{"compound": "TiTe2Se", "space_group": "P2_1/m, #11", "method": "HSE06+D3(BJ)", "computed band-gap energy [eV]": 0.00}
{"compound": "In3AlAs2Bi2", "space_group": "P3m1, #156", "method": "DFT (PBEsol)", "elastic tensor component C44 [GPa]": 14.55, "Voigt-Reuss-Hill Poisson ratio ν_VRH": 0.332, "polycrystalline longitudinal sound velocity [km/s]": 3.284, "polycrystalline transverse sound velocity [km/s]": 1.647, "Debye temperature from elastic constants [K]": 174.6}
{"compound": "Zn3SnS2Se2", "space_group": "Cmmm, #65", "method": "DFT (r2SCAN)", "E_f [eV/atom]": -0.49}
{"compound": "BaSrPtO3", "space_group": "C2/m, #12", "method": "DD-PBE0+SOC", "computed band-gap energy [eV]": 2.16}
{"compound": "Ga3AlSb2As2", "space_group": "Amm2", "method": "mBEEF", "mean atomic volume [Å³/atom]": 25.8}
{"compound": "Zr6CN5", "space_group": "R32, #155", "method": "DFT (PBEsol)", "bulk modulus K [GPa]": 232}
{"compound": "GeSn2", "space_group": "P3m1", "method": "DFT-LDA", "D(E) averaged from about 0.4 eV below to about 0.4 eV above E_F [states/eV per atom]": 0.136}
{"compound": "ScAuGaAl4", "space_group": "P4/mmm, #123", "method": "hybrid DFT (HSE06)", "elastic tensor component C33 [GPa]": 130.3, "elastic tensor component C44 [GPa]": 12.82, "Voigt-Reuss-Hill Poisson ratio ν_VRH": 0.363, "polycrystalline longitudinal sound velocity [km/s]": 4.784, "polycrystalline transverse sound velocity [km/s]": 2.216, "Debye temperature from elastic constants [K]": 284.6}
{"compound": "Al3GaS6", "space_group": "P1", "method": "DFT (PBEsol)", "computed band-gap energy [eV]": 2.30}
{"compound": "chalcopyrite-type CuPN2", "system": "uniaxial strain ∥ [001]: +0.8%", "method": "PET-OMat-S (machine-learned potential)", "strain energy [meV atom⁻¹]": 0.364, "stress along the uniaxial loading direction (positive for tension) [GPa]": 1.507}
{"compound": "BaCdGa3", "space_group": "I-4m2, #119", "method": "hybrid DFT (HSE06)", "D(E) averaged from about 0.2 eV below to about 0.2 eV above E_F [states/eV per atom]": 0.276}
{"compound": "MgCo2Al3", "space_group": "P4/mmm, #123", "method": "MACE-MPA-0 (machine-learned potential)", "softest optical mode frequency at q = 0 (negative if unstable) [cm⁻¹]": 111.2}
{"compound": "SrCaRh2Ge2", "space_group": "P4mm", "method": "WC", "D(E) averaged from about 0.2 eV below to about 0.2 eV above E_F [states/eV per atom]": 0.612}
{"compound": "SnSi5", "space_group": "P3m1, #156", "method": "DFT-LDA", "mean atomic volume [Å³/atom]": 21.9}
{"compound": "MoN", "space_group": "Pnma, #62", "method": "rev-vdW-DF2", "mean atomic volume [Å³/atom]": 10.0, "experimental value": "MoN (P63mc): volume 10.01 Å³/atom (diffraction)"}
{"compound": "Ta2Cr3Mn", "space_group": "R-3m, #166", "method": "DFT (PBEsol)", "softest optical mode frequency at q = 0 (negative if unstable) [cm⁻¹]": 144.3}
{"compound": "Ti2NbRuAl4", "space_group": "Pmmm, #47", "method": "SevenNet-0 (machine-learned potential)", "remark": "doubtful: it relaxed to a cell whose proportions differ from the given one's by over 8%; without LO-TO splitting", "top zone-centre optical mode [cm⁻¹]": 301}
{"compound": "Ti6Cd2Cu", "space_group": "Fmmm, #69", "method": "WC", "mean atomic volume [Å³/atom]": 16.8}
{"compound": "NiAgAl", "space_group": "Cmcm", "method": "DFT (r2SCAN)", "remark": "doubtful: it relaxed to a cell whose proportions differ from the given one's by over 8%", "bulk modulus K [GPa]": 95}
{"compound": "Rh2CuIn3", "space_group": "Cmmm, #65", "method": "DFT (r2SCAN)", "theoretical density [g cm⁻³]": 10.27, "mean nearest-neighbour distance [Å]": 2.756, "unit-cell edge length a [Å]": 4.557, "unit cell dimension b [Å]": 13.87, "c-axis length [Å]": 3.143, "⟨d⟩ from the In site to its 8 NNs [Å]": 2.782}
{"compound": "TeO2", "space_group": "Fdd2, #43", "system": "P = 15 GPa", "method": "DFT (r2SCAN)", "mean atomic volume [Å³/atom]": 12.7, "experimental value": "TeO2 (P41212) at ambient pressure: volume 14.70 Å³/atom (diffraction)"}
{"compound": "HfFeNiSi2", "space_group": "I-4m2", "system": "-2.4% uniaxial strain along [001], other dimensions held", "method": "DFT (r2SCAN)", "mean nearest-neighbour distance [Å]": 2.345, "d_min(Si–first shell) [Å]": 2.216, "maximum first-shell bond length around silicon [Å]": 2.276}
{"compound": "CaLaMg4As4", "space_group": "C2/m, #12", "method": "DFT (PBEsol)", "mean atomic volume [Å³/atom]": 23.3}
{"compound": "MgZn4O5", "space_group": "R3m", "method": "PET-OMAD-S+D3(BJ) (machine-learned potential)", "VRH shear modulus G [GPa]": 38.24, "Young's modulus (Voigt–Reuss–Hill average) [GPa]": 105.3, "elastic tensor component C11 [GPa]": 212.7, "elastic tensor component C12 [GPa]": 118.0, "elastic tensor component C13 [GPa]": 101.9, "elastic tensor component C33 [GPa]": 221.7}
{"compound": "Ir2MgAl", "space_group": "P4/mmm", "method": "BLYP", "softest optical mode frequency at q = 0 (negative if unstable) [cm⁻¹]": 98.81}
{"compound": "TiTaCo2Ge2", "space_group": "P4mm, #99", "method": "DFT (PBEsol)", "elastic tensor component C33 [GPa]": 388.9, "elastic tensor component C44 [GPa]": 76.79, "Voigt-Reuss-Hill Poisson ratio ν_VRH": 0.289, "polycrystalline longitudinal sound velocity [km/s]": 5.738, "polycrystalline transverse sound velocity [km/s]": 3.124, "Debye temperature from elastic constants [K]": 433.7}
{"compound": "Nb4C2PS", "space_group": "P-6m2, #187", "method": "DFT (PBEsol)", "D(E) averaged from about 0.2 eV below to about 0.2 eV above E_F [states/eV per atom]": 0.411, "VRH shear modulus G [GPa]": 126.5, "Young's modulus (Voigt–Reuss–Hill average) [GPa]": 320.1, "elastic tensor component C11 [GPa]": 366.9, "elastic tensor component C12 [GPa]": 110.8, "elastic tensor component C13 [GPa]": 184.4}
{"compound": "WReS3Te", "space_group": "P3m1, #156", "method": "HSE06+D3(BJ)", "E_f [eV/atom]": -0.57}
{"compound": "TiVB4", "space_group": "Immm, #71", "method": "hybrid DFT (HSE06)", "computed band-gap energy [eV]": 0.00}
{"compound": "Li2H6PtO6", "space_group": "P-3, #147", "system": "(0001) in-plane biaxial strain of -2.25%, no out-of-plane cell relaxation", "method": "GW (G₀W₀@HSE06)", "computed band-gap energy [eV]": 6.11}
{"compound": "Sr2AuAl", "space_group": "R3m", "system": "on the lattice of Sr2PdAl", "method": "HISS+SOC", "D(E) averaged from about 0.2 eV below to about 0.2 eV above E_F [states/eV per atom]": 0.665, "average band velocity magnitude at E_F [10⁵ m/s]": 4.204}
{"compound": "CaCdSn3O8", "space_group": "Cm, #8", "method": "DFT (r2SCAN)", "theoretical density [g cm⁻³]": 5.941, "mean nearest-neighbour distance [Å]": 2.090, "unit-cell edge length a [Å]": 11.19, "unit cell dimension b [Å]": 6.335, "c-axis length [Å]": 5.343, "β (conventional cell) [°]": 110.0}